Computed values

| Crystal | Space group | System | Method | Remark | Result | lab value |
|---|---|---|---|---|---|---|
| scandium gallium aluminum nitride (Sc4GaAl3N8) | Pm, monoclinic | [100] axis strained uniaxially by -1% | PET-OMAD-S (machine-learned potential) | - | ΔE vs. the undeformed cell 1.307 meV per atom; axial stress under uniaxial loading (tensile positive) -4.182 GPa | - |
| Nb2W2Se5Te3 | P3m1 | +1% biaxial strain in the (0001) plane, other dimensions held | GGA-PBEsol | - | density of states N(E) averaged over approximately E_F ± 0.4 eV 0.413 states/eV per atom | - |
| Cl8I3Sb | P-1, triclinic | [100] axis strained uniaxially by +1% | MACE-MPA-0+D3(BJ) (machine-learned potential) | - | V/N 33.1 A^3/atom | unstrained Cl8I3Sb (P-1): volume = 31.29 Å³/atom (diffraction) |
| gallium nitride | - | 2D form | SCAN | - | electron affinity χ 2.95 eV | - |
| AgCd | Pm-3m | - | GGA-PBE | - | cell parameter a 3.381 angstrom; density 9.465 g cm⁻³; average nearest-neighbour interatomic distance 2.928 angstrom | a = 3.332 Å (β, CsCl type) |
| zirconium nickel silicide (Zr3NiSi4) | Pm, monoclinic | - | GGA-PBE | - | density of states N(E) averaged over approximately E_F ± 0.2 eV 0.535 states/eV per atom | - |
| B2Ga3N5 | I-4m2, tetragonal | - | WC | - | computed minimum direct energy gap 2.883 eV | - |
| As2HgO6 | P-31m, trigonal | - | HSE06@PBE | - | computed minimum direct energy gap 3.265 eV | - |
| rubidium potassium vanadium oxide (RbK2VO3) | P2_13, cubic | - | PBE+U | - | magnetic moment per atom 0.00 μB per atom | - |
| CdZnS2 | P3m1 | - | DFT-LDA | - | V/N 21.0 A^3/atom | - |
| lead silver zirconium telluride (PbAg2ZrTe4) | Cmm2, orthorhombic | in the unit cell of BaAg2ZrTe4 | GGA-PBE | - | average nearest-neighbour interatomic distance 2.832 angstrom; ⟨d_NN⟩ (Pb site, 10-fold coordination) 3.553 angstrom | - |
| fresnoite-type Na2O8P2V | - | - | PBE+U | - | formation energy from the elements -2.61 eV per atom | - |
| germanium monosulfide | R3m, rhombohedral | (0001) plane strained biaxially by -2% | DFT-LDA | - | ΔE vs. the undeformed cell 6.630 meV per atom; mean in-plane stress σ_∥ (positive = tensile) -2.689 GPa | - |
| magnesium zinc oxide (MgZnO2) | Pmn2_1, orthorhombic | - | GGA-PBEsol | - | V/N 11.9 A^3/atom | - |
| SSeW | P-3m1, trigonal | - | MACE-MPA-0+D3(BJ) (machine-learned potential) | - | B_0 64 GPa | - |
| Fe-Co-Pd-Ni compound FeCoPdNi | Pmmm, orthorhombic | in the unit cell of FePtPdNi | GGA-PBE | - | computed bandgap energy 0.00 eV | - |
| Be5Hg2S6Te | R3m, rhombohedral | - | PET-OMat-S (machine-learned potential) | - | C44 28.26 GPa; ν_H 0.289; longitudinal wave speed c_L in a polycrystal 4.764 km s⁻¹; transverse acoustic velocity v_T in polycrystalline form 2.596 km s⁻¹; Debye temperature Θ_D from the average sound velocity 324.4 K | - |
| titanium nitride | - | (110) plane strained biaxially by -0.75% | GGA-PBE | - | density of states N(E) averaged over approximately E_F ± 0.2 eV 0.420 states/eV per atom; average v_F 7.055 10⁵ m/s; ΔE vs. the undeformed cell 2.122 meV per atom; mean in-plane stress σ_∥ (positive = tensile) -4.544 GPa | - |
| B12C2Ga | R-3m, rhombohedral | - | optB86b-vdW | doubtful: the average over energy may be far from the value at the Fermi level itself, and can even change the other way | density of states N(E) averaged over approximately E_F ± 0.4 eV 0.126 states/eV per atom | - |
| Al3AsNP | P3m1, trigonal | [0001] axis strained uniaxially by +1.5% | HSE03 | - | computed bandgap energy 0.00 eV | - |
| NbMo2Se4 | C2/m | - | r2SCAN meta-GGA | doubtful: it includes the strain energy of another functional's geometry | formation energy from the elements -0.58 eV per atom | - |
| molybdenum germanide (MoGe3) | Pm-3n, cubic | - | PET-OMat-S (machine-learned potential) | - | longitudinal wave speed c_L in a polycrystal 4.972 km s⁻¹; transverse acoustic velocity v_T in polycrystalline form 2.738 km s⁻¹; Debye temperature Θ_D from the average sound velocity 359.5 K | - |
| GeO8SiSn2 | P2/m, monoclinic | (001) plane strained biaxially by -1% | GGA-PBEsol | - | lowest optical-branch frequency at the BZ center (negative for an imaginary mode) 124.8 cm^-1; mean high-frequency relative permittivity 4.285; n_∞ (orientational average) 2.070 | - |
| Ge9Si | I-4m2, tetragonal | - | GFN1-xTB (tight binding) | - | C44 40.55 GPa; ν_H 0.287; H_V (empirical estimate) 5.155 GPa; longitudinal wave speed c_L in a polycrystal 4.936 km s⁻¹; transverse acoustic velocity v_T in polycrystalline form 2.698 km s⁻¹; Debye temperature Θ_D from the average sound velocity 309.9 K | - |